First-principles data

## hcp Lu
DFT-PBEsol results
remark: without LO-TO splitting
highest zone-center phonon: 126 cm⁻¹

## trigonal AlGaAs2 in P3m1
PBE+D3(BJ) results
remark: without LO-TO splitting
highest zone-center phonon: 359 cm⁻¹

## orthorhombic In4P3As in Amm2
PET-OMat-S (machine-learned potential) results
remark: without LO-TO splitting
highest zone-center phonon: 303 cm⁻¹

## tetragonal AlGaMgSe4 in I-4
DFT-PBEsol results
remark: without LO-TO splitting
highest zone-center phonon: 363 cm⁻¹

## cubic PbMg2 in Fm-3m, +3% uniaxial strain along [001], other dimensions held
PW91 results
remark: without LO-TO splitting
highest zone-center phonon: 192 cm⁻¹

## tetragonal SnAlLa6 in P4/mmm
DFT-PBE results
remark: without LO-TO splitting
highest zone-center phonon: 168 cm⁻¹

## hexagonal ZnTe in P6222
DFT-PBEsol results
remark: without LO-TO splitting
highest zone-center phonon: 202 cm⁻¹
observed: ZnTe (F-43m): highest zone-centre phonon 176.8 cm⁻¹ (inelastic neutron scattering at room temperature)

## tetragonal ScMgS2I in I-4m2
DFT-PBEsol results
remark: without LO-TO splitting
highest zone-center phonon: 377 cm⁻¹

## orthorhombic VTiSi4 in Amm2
SevenNet-0 (machine-learned potential) results
remark: without LO-TO splitting
highest zone-center phonon: 364 cm⁻¹

## orthorhombic Nb3TaSb4 in Pmm2
PET-OMAD-S (machine-learned potential) results
remark: without LO-TO splitting
highest zone-center phonon: 246 cm⁻¹

## LaB6 in Pm-3m, +3% shear strain between [110] and [001]
DFT-PBE results
remark: without LO-TO splitting
highest zone-center phonon: 1259 cm⁻¹
observed: unstrained LaB6 (Pm-3m): highest zone-centre phonon 1258 cm⁻¹ (A1g, highest Raman-active mode, Raman scattering)

## monoclinic Zn2As3I in C2/c
PET-MAD-S 1.6 (machine-learned potential) results
remark: without LO-TO splitting
highest zone-center phonon: 258 cm⁻¹

## vacancy-ordered double perovskite SnCs2Cl6, +0.8% uniaxial strain along [001]
DFT-PBEsol results
remark: without LO-TO splitting
highest zone-center phonon: 293 cm⁻¹
observed: unstrained SnCs2Cl6 (vacancy-ordered double perovskite, Fm-3m): highest zone-centre phonon 308 cm⁻¹ (powder, Raman spectroscopy)

## tetragonal Ga4P3As in P-4m2, on the lattice of In4P3As
DFT-PBE results
remark: without LO-TO splitting
highest zone-center phonon: 276 cm⁻¹

## wurtzite InAs in P63mc
PET-OMat-S (machine-learned potential) results
remark: without LO-TO splitting
highest zone-center phonon: 199 cm⁻¹
observed: InAs (P63mc): highest zone-centre phonon 217.2 cm⁻¹ (nanostructure, 78 K, Raman scattering)

## trigonal Al2ScBP4 in P3m1
PET-MAD-S 1.6 (machine-learned potential) results
remark: without LO-TO splitting
highest zone-center phonon: 669 cm⁻¹